DFT results

wurtzite gallium antimonide (space group P63mc) | B3LYP (remark: doubtful: the run may have ended in a false, metastable or unconverged electronic or spin state) | calculated band-gap energy 0.35 eV; vs measured: GaSb (P63mc): band gap 0.84 eV (nanostructure, monochromated valence EELS onset)
scandium tantalum lead germanide ScTaPb2Ge2 (space group C2), +4.5% biaxial strain parallel to (100), zero out-of-plane strain | DFT-PBE | electronic DOS in a window of about ±0.2 eV centered on the Fermi energy 0.517 states/eV per atom | E(ε) − E(0) 47.80 meV per atom | average in-plane stress (tensile positive) 7.174 GPa
Tl3AsSe2S (space group Cm) | RPBE | mean atomic volume 36.2 A^3/atom
CsPbSnBr5 (space group Fmmm), on the lattice of CsPbSnCl5 | DFT-PBEsol | calculated band-gap energy 2.49 eV